r2SCAN+rVV10 gives S18Se8Ti13 in P-3m1 a K_0 of 40 GPa.
DFT-r2SCAN predicts that AsCo7P3 in I4/mmm has a density of 7.17 g/cm3, a decomposition energy (negative if stable) of 41 meV atom⁻¹, a cohesive energy of 4.56 eV atom⁻¹ and a N(E_F) of 0.49 per eV per atom.
Experimentally, LaFeO3 (Pnma) has an ordered moment of 3.77 μB (powder, for Fe, time-of-flight neutron diffraction) and a saturation magnetisation of 0.008294 T (weak ferromagnetism of canted antiferromagnet). r2SCAN+U predicts that orthorhombic lanthanum ferrite in Pnma has a maximum on-site magnetic moment of 3.93 Bohr magnetons, a magnetization of 0.00 T and an energy by which FM order is favored over the best competing order of -239 meV per magnetic atom.
DFT-HSE06 gives BiMg2O6P in Cmcm a calculated E_g^dir of 5.11 eV.
DFT-HSE06 predicts that Ba2CaI2O2 in I4/mmm has a calculated E_gap of 4.53 eV.
DFT-r2SCAN predicts that MnSc5Nb6O24 in P-1 has a density of 4.89 g/cm3, a decomposition energy (negative if stable) of 5 meV atom⁻¹ and a cohesive energy of 6.84 eV atom⁻¹.
DFT-r2SCAN gives interstitial He in Ta2Se in C2/m a He binding energy (one added atom) of 0.00 eV, an excess volume of the cell with one added He atom over the pristine cell of 0.1 Å3 and a change in total magnetic moment of the cell on adding one He atom of 0.00 Bohr magnetons.
DFT-r2SCAN gives DyCoSn in Pnma (remark: 4f moments left out) a net magnetic moment μ of 0.00 μB/atom.
DFT-r2SCAN gives K6N14O14Sc7Zr14 in R3 a K_0 of 148 GPa.
DFT-PBEsol gives CuHf3InIr2Sb2 in Imm2 a modulus of rigidity (G) of 71 GPa and a Young's modulus of 183 GPa.
In the lab, CaCl2 (Pnnm) shows a band gap of 10.5 eV (single crystal, XPS and quantum yield). DFT-r2SCAN predicts that calcium chloride in Pa-3 has a calculated E_g^dir of 6.18 eV.
DFT-r2SCAN predicts that a (211)-oriented Pd2TiZn surface in Fm-3m has an E_surf of 1.74 J/m2.
r2SCAN+rVV10 gives the (10-17) surface of In2BiTe in R-3m an E_surf of 0.48 J/m2.
r2SCAN+rVV10 gives a neutral Te vacancy in Na4HgTe2 in P4/mmm (Te-rich) a formation energy of 3.48 eV.
DFT-r2SCAN predicts that the (110) surface of Ba16HfOsW6O40 in P1 (remark: may be polar) has an E_surf of 0.59 J/m2.
r2SCAN+rVV10 predicts that CsIr4Ge3 in P4/mmm has an average volume per atom of 21.0 Å³ per atom.